Relaxed structures from a DFT study of interstitial Si in CdTe (F-43m)

They can include metastable forms and reference structures, such as a clean host or a free molecule. Learned potentials proposed many of the starting structures, and made any amorphous part.

A periodic cell (Cd27SiTe27, charge +2), relaxed in r2SCAN+rVV10 with forces of up to 0.12 eV/Å left:
55
Lattice="9.7754 0 -9.7754 0 9.7754 -9.7754 9.7754 9.7754 0" pbc="T T T"
Te 14.64 14.672 -17.952
Te 11.426 11.397 -17.921
Te 17.917 17.895 -17.923
Cd 9.81 13.022 -16.32
Cd 16.246 13.087 -16.253
Te 8.143 11.425 -14.663
Te 11.399 8.136 -14.65
Te 14.635 11.388 -14.634
Te 11.535 14.696 -14.594
Te 17.937 14.675 -14.643
Te 14.639 17.781 -14.649
Si 14.395 14.891 -14.385
Cd 9.765 9.778 -13.087
Cd 13.03 6.52 -13.031
Cd 13.009 19.53 -13.007
Cd 6.792 6.654 -12.926
Cd 12.893 12.745 -12.887
Te 14.595 14.689 -11.53
Te 11.403 4.886 -11.41
Te 14.648 8.136 -11.407
Te 4.886 11.391 -11.433
Te 17.917 11.399 -11.425
Te 8.143 14.662 -11.426
Te 11.371 17.964 -11.365
Te 8.208 8.267 -11.269
Te 11.261 11.314 -11.26
Cd 6.555 3.247 -9.792
Cd 9.778 6.462 -9.776
Cd 3.211 6.577 -9.764
Cd 13.092 9.778 -9.764
Cd 9.733 0.045 -9.733
Cd 6.453 9.858 -9.698
Cd 9.707 13.111 -9.699
Te 11.272 8.265 -8.209
Te 8.139 4.89 -8.13
Te 4.885 8.131 -8.139
Te 14.663 11.424 -8.14
Te 8.092 11.461 -8.084
Te 11.427 14.665 -8.138
Cd 12.927 6.642 -6.795
Cd 6.569 0.026 -6.564
Cd 3.267 3.284 -6.492
Cd 0.029 6.54 -6.531
Cd 6.504 6.527 -6.494
Cd 3.237 9.751 -6.519
Cd 9.711 9.856 -6.447
Te 4.883 4.897 -4.878
Te 8.146 8.13 -4.88
Te 11.434 11.398 -4.881
Cd 6.498 3.282 -3.26
Cd 0.03 3.242 -3.245
Cd 9.771 6.579 -3.199
Cd 6.524 9.749 -3.236
Cd 3.244 3.238 -0.039
Cd 6.532 6.539 -0.036

A periodic cell (Cd27SiTe27, charge +2), relaxed in r2SCAN+rVV10 with forces of up to 0.12 eV/Å left:
55
Lattice="9.7754 0 -9.7754 0 9.7754 -9.7754 9.7754 9.7754 0" pbc="T T T"
Te 11.492 11.489 -17.952
Te 14.534 14.651 -17.975
Te 17.972 17.913 -17.915
Cd 16.263 13.032 -16.27
Te 11.446 8.122 -14.667
Te 17.948 14.643 -14.668
Te 11.398 14.67 -14.666
Te 8.181 11.32 -14.643
Te 14.666 11.432 -14.622
Te 14.776 17.929 -14.633
Cd 6.625 13.077 -13.085
Cd 6.56 6.457 -13.008
Cd 9.874 9.764 -13.014
Cd 13.034 13.062 -13.003
Te 5.136 11.17 -11.589
Te 8.193 8.122 -11.44
Te 14.658 8.201 -11.399
Te 11.411 11.428 -11.388
Te 17.901 11.418 -11.388
Te 8.162 14.661 -11.369
Te 14.663 14.674 -11.393
Te 11.429 17.914 -11.389
Te 11.493 4.836 -11.278
Cd 3.585 12.755 -10.094
Cd 3.27 6.516 -9.752
Cd 13.035 9.825 -9.764
Cd 16.255 13.036 -9.771
Cd 9.715 6.582 -9.722
Cd 6.632 9.688 -9.692
Cd 9.803 13.052 -9.747
Si 11.747 4.56 -8.351
Te 8.136 4.867 -8.134
Te 4.899 8.135 -8.136
Te 11.404 8.17 -8.124
Te 8.144 11.438 -8.131
Te 14.665 11.403 -8.126
Te 11.432 14.653 -8.134
Cd 16.322 9.787 -6.568
Cd 3.266 3.26 -6.505
Cd 0.039 6.499 -6.511
Cd 6.503 6.522 -6.481
Cd 3.343 9.778 -6.463
Cd 9.746 9.822 -6.477
Cd 9.676 3.259 -6.42
Cd 13.013 6.694 -6.362
Te 4.897 4.856 -4.868
Te 8.146 8.141 -4.885
Te 11.422 11.406 -4.867
Cd 3.341 6.545 -3.253
Cd 13.008 9.718 -3.309
Cd 6.543 9.793 -3.272
Cd 9.75 6.556 -3.223
Cd 9.771 12.999 -3.234
Cd 6.556 6.617 -0.069
Cd 9.765 9.789 -0.054

A periodic cell (Cd27SiTe27, charge +2), relaxed in r2SCAN+rVV10 with forces of up to 0.17 eV/Å left:
55
Lattice="9.7754 0 -9.7754 0 9.7754 -9.7754 9.7754 9.7754 0" pbc="T T T"
Te 17.91 17.83 -17.959
Te 11.421 11.363 -17.942
Te 14.648 14.626 -17.907
Cd 6.664 9.765 -16.384
Cd 9.84 13.046 -16.328
Cd 9.738 6.528 -16.219
Te 11.428 8.125 -14.684
Te 8.197 11.382 -14.681
Te 14.649 11.375 -14.686
Te 11.428 14.648 -14.663
Te 17.89 14.632 -14.65
Te 14.637 17.998 -14.65
Cd 13.052 13.011 -13.053
Cd 6.613 13.065 -13.069
Cd 6.538 6.529 -12.983
Cd 9.84 9.759 -13.035
Cd 9.745 3.322 -12.947
Cd 12.841 19.236 -12.739
Te 4.828 11.349 -11.52
Te 11.426 4.903 -11.403
Te 8.184 8.147 -11.42
Te 14.669 8.147 -11.429
Te 11.431 11.396 -11.41
Te 17.898 11.384 -11.426
Te 8.118 14.634 -11.376
Te 14.651 14.647 -11.421
Te 11.205 17.708 -11.249
Cd 6.54 3.295 -9.792
Cd 12.998 3.267 -9.773
Cd 9.769 6.507 -9.774
Cd 16.207 6.489 -9.793
Cd 6.531 9.745 -9.815
Cd 13.053 9.774 -9.788
Cd 9.738 12.946 -9.81
Cd 9.706 0.036 -9.736
Cd 3.29 6.447 -9.726
Te 4.892 8.124 -8.176
Te 11.427 8.127 -8.186
Te 11.265 14.68 -8.198
Te 8.167 4.865 -8.147
Te 8.13 11.365 -8.14
Te 14.659 11.406 -8.107
Cd 12.935 13.178 -6.657
Cd 6.539 6.516 -6.557
Cd 9.796 9.716 -6.568
Cd 13.006 6.522 -6.537
Cd 3.276 9.751 -6.542
Cd 6.506 13.005 -6.51
Te 4.872 4.83 -4.918
Te 8.143 8.137 -4.907
Si 4.555 1.422 -4.813
Te 11.518 11.329 -4.825
Cd 9.696 6.431 -3.331
Cd 3.267 6.527 -3.264
Cd 6.505 9.778 -3.294

A periodic cell (Cd27SiTe27), relaxed in r2SCAN+rVV10:
55
Lattice="9.7754 0 -9.7754 0 9.7754 -9.7754 9.7754 9.7754 0" pbc="T T T"
Cd 16.309 16.338 -19.38
Te 11.244 11.151 -18.119
Te 14.583 14.585 -17.959
Te 17.727 17.935 -17.578
Cd 9.773 12.87 -16.365
Cd 16.25 13.035 -16.302
Cd 9.771 6.552 -16.218
Te 14.54 11.372 -14.785
Te 11.357 14.558 -14.744
Te 17.882 14.671 -14.711
Te 14.619 17.842 -14.665
Te 11.425 8.143 -14.607
Te 8.141 11.444 -14.565
Cd 13.02 13.026 -13.066
Cd 13.089 6.565 -12.969
Cd 9.78 9.775 -12.991
Cd 9.952 16.329 -13.011
Cd 16.272 16.264 -13.019
Cd 6.629 13.201 -12.94
Te 17.436 11.93 -11.871
Te 11.859 17.854 -11.632
Te 11.443 4.898 -11.364
Te 8.134 8.111 -11.407
Te 11.399 11.42 -11.382
Te 5.006 11.465 -11.396
Te 14.628 14.628 -11.411
Te 14.717 8.171 -11.325
Te 8.238 14.823 -11.312
Cd 18.704 9.925 -10.682
Cd 9.781 6.537 -9.762
Cd 6.559 9.774 -9.756
Cd 13.034 9.82 -9.752
Cd 3.198 12.906 -9.783
Cd 3.371 6.502 -9.723
Cd 9.812 13.085 -9.741
Cd 6.426 3.373 -9.622
Si 0.646 8.612 -9.254
Te 8.194 4.886 -8.096
Te 4.959 8.139 -8.102
Te 11.403 8.159 -8.138
Te 8.162 11.433 -8.143
Te 14.631 11.43 -8.079
Te 11.409 14.733 -8.12
Cd 3.167 9.744 -6.604
Cd 3.264 3.369 -6.497
Cd 12.994 6.467 -6.539
Cd 9.787 9.822 -6.514
Cd 6.596 6.553 -6.443
Cd 6.386 0.105 -6.312
Te 11.431 11.453 -4.904
Te 4.929 4.928 -4.838
Te 8.232 8.171 -4.816
Cd 3.455 0.18 -3.38
Cd 0.103 3.414 -3.351
Cd 6.381 9.746 -3.387

A periodic cell (Cd27SiTe27), relaxed in r2SCAN+rVV10:
55
Lattice="9.7754 0 -9.7754 0 9.7754 -9.7754 9.7754 9.7754 0" pbc="T T T"
Cd 9.833 9.802 -19.514
Cd 13.11 13.049 -19.465
Te 11.409 11.456 -17.878
Te 14.757 14.644 -17.866
Te 17.966 17.922 -17.908
Cd 13.054 9.868 -16.274
Cd 16.287 19.519 -16.288
Cd 9.77 13.064 -16.206
Te 14.565 17.883 -14.759
Te 11.424 8.195 -14.682
Te 8.097 11.424 -14.694
Te 14.72 11.417 -14.61
Te 11.449 14.634 -14.601
Te 18.014 14.671 -14.586
Cd 9.867 9.931 -13.124
Cd 16.168 16.242 -13.144
Cd 3.277 9.764 -13.03
Cd 6.485 13.002 -12.985
Cd 13.109 13.053 -12.955
Cd 9.81 16.276 -12.99
Cd 16.437 9.919 -12.949
Te 7.662 8.66 -11.855
Te 11.912 4.787 -11.71
Te 14.814 8.194 -11.387
Te 4.852 11.374 -11.362
Te 11.46 11.381 -11.357
Te 8.165 14.608 -11.401
Te 11.429 17.912 -11.369
Te 18.042 11.54 -11.314
Te 14.742 14.654 -11.31
Cd 8.985 6.672 -10.702
Cd 13.007 9.632 -9.765
Cd 9.798 13.018 -9.755
Cd 6.586 16.267 -9.753
Cd 3.282 6.529 -9.737
Cd 6.573 3.28 -9.591
Cd 6.424 9.873 -9.605
Si 10.493 5.326 -9.324
Te 11.285 7.854 -8.347
Te 14.623 11.305 -8.166
Te 4.87 8.142 -8.06
Te 8.216 11.367 -8.085
Te 11.43 14.635 -8.126
Te 8.016 4.917 -7.845
Cd 12.977 6.475 -6.576
Cd 9.8 9.564 -6.593
Cd 0.04 6.521 -6.51
Cd 13.018 12.946 -6.522
Cd 6.614 13.04 -6.439
Cd 6.412 6.566 -6.321
Te 11.38 11.255 -4.967
Te 4.85 4.794 -4.883
Te 8.158 8.146 -4.796
Cd 3.484 6.738 -3.404
Cd 0.189 3.263 -3.258

A periodic cell (Cd27SiTe27, charge +1, atomic moments summing to 0.4 μB), relaxed in r2SCAN+rVV10 with forces of up to 0.16 eV/Å left:
55
Lattice="9.7754 0 -9.7754 0 9.7754 -9.7754 9.7754 9.7754 0" pbc="T T T"
Te 14.657 14.622 -17.95
Te 17.89 17.87 -17.952
Te 11.388 11.411 -17.909
Cd 12.999 9.766 -16.297
Cd 9.824 13.079 -16.244
Te 14.728 17.928 -14.786
Te 11.387 8.12 -14.679
Te 8.162 11.412 -14.675
Te 14.651 11.374 -14.693
Te 17.919 14.62 -14.698
Te 11.447 14.703 -14.618
Cd 9.774 9.767 -13.064
Cd 6.631 6.526 -13.046
Cd 13.019 12.957 -13.049
Si 13.395 16.72 -12.676
Te 17.886 11.399 -11.453
Te 11.391 4.867 -11.417
Te 8.166 8.149 -11.397
Te 14.633 8.117 -11.431
Te 4.925 11.409 -11.367
Te 11.378 11.376 -11.414
Te 8.117 14.624 -11.407
Te 14.676 14.585 -11.4
Te 11.283 17.933 -11.343
Cd 13.004 3.25 -9.788
Cd 9.786 6.507 -9.784
Cd 6.533 9.758 -9.759
Cd 13.017 9.752 -9.814
Cd 9.75 13.009 -9.794
Cd 9.639 0.104 -9.68
Cd 6.607 3.202 -9.691
Cd 3.25 6.527 -9.668
Te 11.393 8.144 -8.163
Te 14.621 11.398 -8.183
Te 11.372 14.622 -8.152
Te 8.173 4.898 -8.121
Te 4.895 8.15 -8.127
Te 8.149 11.385 -8.14
Cd 6.619 0.106 -6.649
Cd 13.029 6.499 -6.599
Cd 6.508 6.506 -6.507
Cd 9.775 9.765 -6.52
Cd 6.494 13.01 -6.54
Cd 13.025 13.034 -6.511
Cd 9.77 16.286 -6.523
Te 4.874 4.869 -4.897
Te 8.129 8.147 -4.902
Te 11.409 11.371 -4.888
Cd 6.506 3.252 -3.287
Cd 3.233 6.497 -3.279
Cd 9.691 6.502 -3.263
Cd 6.475 9.75 -3.276
Cd 9.786 13.032 -3.275
Cd 3.303 0.087 -3.217
Cd 6.472 6.493 -0.043

A periodic cell (Cd27SiTe27, charge +1, atomic moments summing to 0.4 μB), relaxed in r2SCAN+rVV10:
55
Lattice="9.7754 0 -9.7754 0 9.7754 -9.7754 9.7754 9.7754 0" pbc="T T T"
Te 11.476 11.381 -18.076
Te 14.68 14.61 -17.948
Te 17.946 17.876 -17.925
Si 10.162 10.179 -15.941
Te 11.448 8.024 -14.664
Te 14.696 11.364 -14.671
Te 17.914 14.591 -14.69
Te 14.644 17.837 -14.688
Te 8.023 11.383 -14.618
Te 11.446 14.624 -14.648
Cd 16.283 16.228 -13.075
Cd 13.058 12.979 -13.038
Cd 9.772 9.748 -12.931
Te 11.354 4.843 -11.464
Te 4.855 11.318 -11.457
Te 11.406 17.835 -11.45
Te 8.116 8.067 -11.43
Te 14.695 8.09 -11.401
Te 17.911 11.343 -11.448
Te 11.429 11.362 -11.4
Te 8.145 14.616 -11.414
Te 14.674 14.602 -11.422
Cd 9.759 6.477 -9.789
Cd 6.514 9.738 -9.808
Cd 13.035 9.705 -9.791
Cd 9.757 12.98 -9.796
Cd 16.289 12.967 -9.808
Cd 13.018 16.224 -9.812
Cd 6.564 16.266 -9.75
Te 8.137 4.811 -8.181
Te 4.896 8.062 -8.21
Te 11.397 8.074 -8.179
Te 8.14 11.329 -8.182
Te 14.652 11.345 -8.182
Te 11.404 14.584 -8.188
Cd 6.527 6.473 -6.556
Cd 13.031 6.466 -6.566
Cd 9.767 9.712 -6.555
Cd 3.401 9.75 -6.561
Cd 6.534 12.981 -6.562
Cd 13.011 12.956 -6.556
Cd 9.812 3.329 -6.506
Cd 16.223 9.703 -6.548
Cd 9.781 16.179 -6.545
Te 4.854 4.835 -4.959
Te 8.143 8.075 -4.928
Te 11.39 11.328 -4.932
Cd 9.752 6.466 -3.29
Cd 6.528 9.703 -3.291
Cd 12.999 9.706 -3.316
Cd 9.766 12.954 -3.311
Cd 6.385 3.332 -3.179
Cd 3.354 6.409 -3.191
Cd 3.359 3.337 -0.159
Cd 9.767 9.7 -0.098

A periodic cell (Cd27SiTe27, charge +1, atomic moments summing to 0.5 μB), relaxed in r2SCAN+rVV10 with forces of up to 0.11 eV/Å left:
55
Lattice="9.7754 0 -9.7754 0 9.7754 -9.7754 9.7754 9.7754 0" pbc="T T T"
Cd 13.069 13.058 -19.536
Te 14.721 14.677 -17.951
Te 17.87 17.972 -17.994
Te 11.396 11.467 -17.904
Cd 12.911 9.783 -16.291
Cd 13.105 16.307 -16.298
Cd 19.438 16.306 -16.349
Te 11.242 8.143 -14.665
Te 8.096 11.457 -14.703
Te 11.503 14.62 -14.7
Te 17.872 14.658 -14.668
Te 14.678 17.962 -14.684
Te 14.673 11.369 -14.588
Cd 12.837 6.479 -13.005
Cd 6.492 6.554 -13.046
Cd 9.656 9.821 -13.048
Cd 9.953 16.248 -13.016
Cd 13.011 13.039 -12.948
Te 14.552 8.237 -11.466
Te 8.149 14.72 -11.48
Te 8.104 8.152 -11.399
Te 4.893 11.447 -11.421
Te 11.291 11.443 -11.428
Te 14.65 14.698 -11.403
Te 11.457 17.966 -11.403
Te 11.34 4.868 -11.32
Te 18.018 11.525 -11.301
Cd 0.069 9.789 -9.751
Cd 6.508 9.827 -9.797
Cd 12.956 9.918 -9.796
Cd 9.73 13.133 -9.776
Cd 6.472 3.347 -9.737
Cd 3.275 6.569 -9.747
Cd 9.726 6.577 -9.739
Te 11.511 8.119 -8.215
Te 8.187 11.393 -8.171
Te 14.63 11.455 -8.162
Te 11.382 14.719 -8.153
Te 8.107 4.943 -8.111
Te 4.883 8.219 -8.132
Cd 16.271 9.829 -6.558
Cd 10.003 9.873 -6.647
Cd 6.566 13.015 -6.567
Cd 9.75 3.328 -6.507
Cd 3.277 3.367 -6.531
Cd 6.528 6.641 -6.468
Te 8.516 8.087 -5.046
Te 4.865 4.982 -4.859
Te 11.461 11.482 -4.892
Si 5.02 8.608 -4.385
Cd 3.286 0.05 -3.28
Cd 0.026 3.326 -3.3
Cd 6.492 3.309 -3.286
Cd 7.14 9.841 -3.331
Cd 6.522 6.559 -0.094

A periodic cell (Cd27SiTe27, charge -2), relaxed in r2SCAN+rVV10 with forces of up to 0.16 eV/Å left:
55
Lattice="9.7754 0 -9.7754 0 9.7754 -9.7754 9.7754 9.7754 0" pbc="T T T"
Cd 9.997 10.097 -19.365
Te 15.113 14.812 -18.074
Te 18.004 18.072 -17.879
Si 10.941 11.25 -17.371
Cd 12.794 15.612 -16.56
Cd 12.997 10.15 -16.521
Cd 9.757 6.565 -16.268
Cd 16.105 19.314 -16.2
Cd 9.421 12.607 -15.895
Te 11.364 8.36 -14.821
Te 14.41 17.531 -14.799
Te 14.703 11.482 -14.685
Te 17.947 14.66 -14.647
Te 11.164 14.495 -14.492
Te 7.726 11.094 -14.291
Cd 13.025 19.348 -13.141
Cd 16.388 9.959 -13.042
Cd 12.988 12.999 -12.997
Cd 16.219 16.287 -13.032
Cd 9.798 16.354 -12.953
Cd 9.68 9.579 -12.911
Te 11.586 5.141 -11.874
Te 14.751 8.228 -11.497
Te 4.838 11.16 -11.379
Te 11.374 11.277 -11.386
Te 18.012 11.489 -11.354
Te 8.165 14.622 -11.412
Te 8.212 7.81 -11.251
Te 14.623 14.599 -11.345
Te 11.353 17.987 -11.307
Cd 3.254 6.552 -9.759
Cd 6.615 9.61 -9.775
Cd 13.016 9.655 -9.759
Cd 9.803 12.995 -9.776
Cd 6.512 3.246 -9.686
Cd 9.929 5.985 -9.65
Te 11.591 3.708 -8.504
Te 11.409 7.949 -8.168
Te 8.203 11.297 -8.161
Te 4.831 8.201 -8.094
Te 14.634 11.287 -8.123
Te 11.386 14.657 -8.131
Te 8.008 4.761 -7.886
Cd 6.622 13.033 -6.562
Cd 6.453 6.571 -6.5
Cd 9.829 9.637 -6.548
Cd 13.024 12.992 -6.539
Te 4.873 4.857 -4.909
Te 11.417 11.311 -4.916
Te 8.13 8.148 -4.847
Cd 3.371 6.857 -3.607
Cd 0.092 3.277 -3.28
Cd 6.33 3.284 -3.086
Cd 3.811 3.725 -0.567
Cd 6.799 6.782 -0.111

A periodic cell (Cd27SiTe27, charge +1, atomic moments summing to 0.4 μB), relaxed in r2SCAN+rVV10:
55
Lattice="9.7754 0 -9.7754 0 9.7754 -9.7754 9.7754 9.7754 0" pbc="T T T"
Te 11.445 11.367 -17.939
Te 14.675 14.646 -17.93
Te 17.962 17.87 -17.94
Cd 9.847 13.001 -16.297
Cd 13.051 16.289 -16.305
Cd 16.347 19.485 -16.29
Te 11.45 8.107 -14.692
Te 8.192 11.359 -14.701
Te 14.686 11.359 -14.714
Te 17.953 14.634 -14.715
Te 11.408 14.668 -14.675
Te 14.654 17.914 -14.673
Cd 9.808 9.749 -13.06
Cd 13.042 12.996 -13.123
Cd 9.783 16.279 -13.051
Cd 16.341 16.302 -13.125
Cd 3.289 9.775 -13.036
Cd 6.606 12.961 -13.032
Cd 9.638 3.296 -12.888
Cd 16.282 9.932 -12.885
Te 8.192 8.091 -11.453
Te 11.46 11.353 -11.454
Te 14.623 14.702 -11.543
Te 11.456 4.862 -11.429
Te 14.692 8.099 -11.435
Te 4.91 11.392 -11.417
Te 8.176 14.651 -11.411
Te 11.254 18.066 -11.444
Te 17.711 11.627 -11.191
Cd 12.913 16.382 -10.087
Cd 6.595 9.769 -9.865
Cd 9.807 12.952 -9.853
Cd 9.628 0.155 -9.755
Cd 9.858 6.523 -9.818
Cd 13.039 9.707 -9.812
Cd 3.285 13.032 -9.771
Cd 6.526 16.285 -9.773
Cd 6.178 3.612 -9.448
Te 4.92 8.075 -8.212
Te 8.157 11.389 -8.178
Te 8.259 4.927 -8.108
Te 11.411 8.132 -8.137
Te 14.64 11.269 -8.113
Te 11.479 14.59 -8.141
Si 4.374 5.378 -7.664
Cd 9.792 9.79 -6.551
Cd 0.052 6.508 -6.529
Cd 3.284 9.733 -6.546
Cd 6.525 13.031 -6.54
Cd 6.814 6.644 -6.421
Cd 12.984 12.712 -6.374
Te 4.925 4.827 -4.938
Te 8.189 8.302 -4.747
Te 11.261 11.354 -4.736
Cd 3.29 6.5 -3.294

A periodic cell (Cd27SiTe27, charge +4), relaxed in HSE06:
55
Lattice="9.7754 0 -9.7754 0 9.7754 -9.7754 9.7754 9.7754 0" pbc="T T T"
Te 11.257 11.371 -18.065
Te 18.093 18.168 -18.094
Te 14.653 14.71 -17.921
Cd 13.041 9.862 -16.281
Cd 16.293 13.114 -16.291
Cd 9.911 6.541 -16.103
Te 8.194 11.435 -14.657
Te 14.666 11.499 -14.662
Te 11.409 14.713 -14.672
Te 17.92 14.71 -14.654
Te 14.658 17.908 -14.661
Te 11.44 8.274 -14.636
Cd 9.863 3.376 -13.039
Cd 6.553 6.583 -12.999
Cd 13.023 6.609 -13.02
Cd 9.772 9.816 -12.971
Cd 16.292 9.861 -13.038
Cd 13.039 13.116 -13.035
Te 8.105 14.639 -11.452
Te 11.401 4.988 -11.403
Te 8.148 8.194 -11.399
Te 14.641 8.27 -11.442
Te 4.888 11.434 -11.355
Te 11.44 11.45 -11.442
Te 14.675 14.709 -11.406
Te 18.067 11.373 -11.261
Te 11.229 18.162 -11.228
Cd 13.034 3.377 -9.856
Cd 16.111 6.542 -9.905
Si 9.774 0.164 -9.775
Cd 9.771 6.607 -9.776
Cd 6.574 9.815 -9.775
Cd 12.973 9.811 -9.775
Cd 9.78 12.88 -9.775
Cd 9.766 16.148 -9.768
Cd 6.514 3.372 -9.69
Cd 3.447 6.538 -9.641
Te 11.394 8.191 -8.155
Te 14.655 11.428 -8.196
Te 8.146 4.986 -8.148
Te 4.91 8.272 -8.107
Te 8.111 11.451 -8.116
Te 11.445 14.64 -8.105
Cd 12.999 6.585 -6.555
Cd 9.769 9.809 -6.578
Cd 9.694 3.381 -6.51
Cd 6.523 6.601 -6.526
Cd 6.358 0.211 -6.356
Cd 3.407 3.164 -6.365
Te 4.881 4.99 -4.887
Te 8.107 8.264 -4.913
Te 11.351 11.427 -4.897
Cd 3.409 0.21 -3.41
Cd 6.366 3.171 -3.405
Cd 9.657 6.552 -3.436

A periodic cell (Cd27SiTe27, charge +3, net moment 1 μB), relaxed in HSE06:
55
Lattice="9.7754 0 -9.7754 0 9.7754 -9.7754 9.7754 9.7754 0" pbc="T T T"
Te 11.282 11.422 -18.043
Te 17.982 18.047 -17.974
Te 14.638 14.692 -17.916
Cd 13.016 9.876 -16.308
Cd 16.282 13.105 -16.282
Cd 9.826 6.568 -16.127
Te 11.432 8.256 -14.653
Te 8.187 11.439 -14.66
Te 14.662 11.468 -14.666
Te 11.412 14.693 -14.688
Te 14.659 17.908 -14.663
Te 17.91 14.696 -14.643
Cd 9.838 3.37 -13.027
Cd 6.551 6.581 -12.999
Cd 13.029 6.62 -13.023
Cd 9.781 9.817 -12.986
Cd 16.314 9.884 -13.014
Cd 13.046 13.105 -13.045
Te 11.409 4.99 -11.411
Te 8.15 8.201 -11.397
Te 14.66 8.256 -11.433
Te 4.885 11.436 -11.363
Te 11.432 11.455 -11.433
Te 8.108 14.673 -11.446
Te 14.686 14.693 -11.415
Te 18.03 11.447 -11.294
Te 11.353 18.042 -11.337
Si 9.764 0.137 -9.784
Cd 13.018 3.363 -9.836
Cd 9.772 6.597 -9.775
Cd 16.134 6.57 -9.818
Cd 6.56 9.817 -9.767
Cd 12.99 9.814 -9.782
Cd 9.78 12.928 -9.773
Cd 9.771 16.226 -9.77
Cd 6.524 3.367 -9.711
Cd 3.427 6.563 -9.725
Te 11.394 8.198 -8.156
Te 14.659 11.434 -8.188
Te 8.138 4.989 -8.139
Te 4.896 8.254 -8.115
Te 8.119 11.456 -8.121
Te 11.443 14.673 -8.107
Cd 13 6.58 -6.553
Cd 9.767 9.814 -6.562
Cd 9.714 3.364 -6.53
Cd 6.524 6.617 -6.518
Cd 6.382 0.178 -6.378
Cd 3.391 3.182 -6.381
Te 4.885 4.987 -4.886
Te 8.119 8.254 -4.891
Te 11.359 11.433 -4.89
Cd 3.386 0.174 -3.387
Cd 6.385 3.188 -3.385
Cd 9.737 6.573 -3.415

A periodic cell (Cd27SiTe27, charge +2), relaxed in HSE06:
55
Lattice="9.7754 0 -9.7754 0 9.7754 -9.7754 9.7754 9.7754 0" pbc="T T T"
Te 14.691 14.629 -17.951
Te 11.444 11.403 -17.915
Te 17.92 17.889 -17.923
Cd 9.796 6.529 -16.273
Cd 13.026 9.759 -16.263
Te 11.41 8.13 -14.656
Te 14.688 11.377 -14.684
Te 17.939 14.637 -14.689
Te 14.658 17.888 -14.675
Te 8.153 11.4 -14.623
Te 11.444 14.658 -14.625
Cd 9.793 3.284 -13.033
Cd 6.665 6.526 -13.042
Cd 9.802 9.755 -13.04
Cd 16.269 9.752 -13.025
Cd 13.041 12.871 -13.018
Si 13.038 16.336 -13.024
Te 11.408 4.883 -11.414
Te 14.652 8.129 -11.414
Te 8.162 8.167 -11.384
Te 4.912 11.41 -11.382
Te 11.38 11.372 -11.376
Te 17.911 11.402 -11.445
Te 8.129 14.635 -11.38
Te 14.633 14.669 -11.437
Te 11.4 17.898 -11.41
Cd 9.803 6.522 -9.805
Cd 16.275 6.531 -9.799
Cd 13.041 9.75 -9.796
Cd 6.535 9.797 -9.759
Cd 9.771 13.032 -9.766
Cd 9.679 0.096 -9.684
Cd 6.6 3.183 -9.692
Cd 3.258 6.531 -9.624
Te 11.386 8.157 -8.162
Te 14.623 11.399 -8.156
Te 8.148 4.938 -8.146
Te 4.913 8.173 -8.124
Te 8.15 11.408 -8.14
Te 11.381 14.64 -8.131
Cd 13.039 6.502 -6.669
Cd 6.606 0.092 -6.607
Cd 9.695 3.185 -6.594
Cd 3.26 3.284 -6.499
Cd 6.494 6.521 -6.485
Cd 9.768 9.786 -6.528
Cd 6.523 13.033 -6.521
Te 4.88 4.883 -4.882
Te 8.133 8.164 -4.905
Te 11.378 11.415 -4.915
Cd 3.264 0.145 -3.268
Cd 6.498 3.284 -3.258
Cd 3.258 6.514 -3.259
Cd 9.636 6.512 -3.257
Cd 3.255 3.28 -0.025

A periodic cell (Cd27SiTe27, charge +1, net moment 1 μB), relaxed in HSE06:
55
Lattice="9.7754 0 -9.7754 0 9.7754 -9.7754 9.7754 9.7754 0" pbc="T T T"
Cd 9.822 9.811 -19.513
Te 14.625 14.749 -17.949
Te 17.944 17.956 -17.899
Te 11.476 11.422 -17.838
Cd 12.917 9.656 -15.975
Te 17.705 14.447 -14.877
Te 8.141 11.422 -14.65
Te 11.255 7.979 -14.615
Te 14.611 11.345 -14.553
Te 11.438 14.691 -14.617
Te 14.674 17.96 -14.629
Cd 16.267 16.158 -13.177
Cd 3.282 9.808 -12.972
Cd 9.785 9.81 -13.039
Cd 16.328 9.781 -12.952
Cd 6.59 13.116 -13.023
Cd 13.036 13.078 -12.957
Cd 9.799 16.32 -13.004
Te 8.187 7.994 -11.566
Te 11.261 4.909 -11.541
Te 14.654 8.138 -11.393
Te 11.415 11.386 -11.402
Te 17.948 11.422 -11.355
Te 8.191 14.694 -11.357
Te 14.683 14.689 -11.361
Te 11.421 17.956 -11.375
Te 4.93 11.44 -11.309
Cd 6.846 9.705 -9.924
Cd 12.885 3.556 -9.815
Cd 9.778 6.534 -9.761
Cd 3.272 6.575 -9.767
Cd 16.332 6.585 -9.771
Cd 13.045 9.786 -9.759
Cd 9.87 13.084 -9.775
Cd 6.523 3.273 -9.743
Si 4.451 10.918 -8.606
Te 11.415 8.133 -8.155
Te 8.273 11.355 -8.198
Te 8.153 4.907 -8.124
Te 4.92 8.24 -8.132
Te 14.664 11.407 -8.139
Te 11.457 14.695 -8.122
Cd 6.223 12.707 -6.817
Cd 6.514 0.026 -6.51
Cd 3.288 3.274 -6.5
Cd 13.033 6.584 -6.465
Cd 9.863 9.779 -6.479
Cd 9.633 16.158 -6.539
Cd 9.763 3.334 -6.435
Cd 6.599 6.562 -6.449
Te 4.92 4.909 -4.882
Te 11.45 11.424 -4.851
Te 8.194 8.198 -4.841
Cd 9.633 13.025 -3.392
Cd 3.287 6.515 -3.241
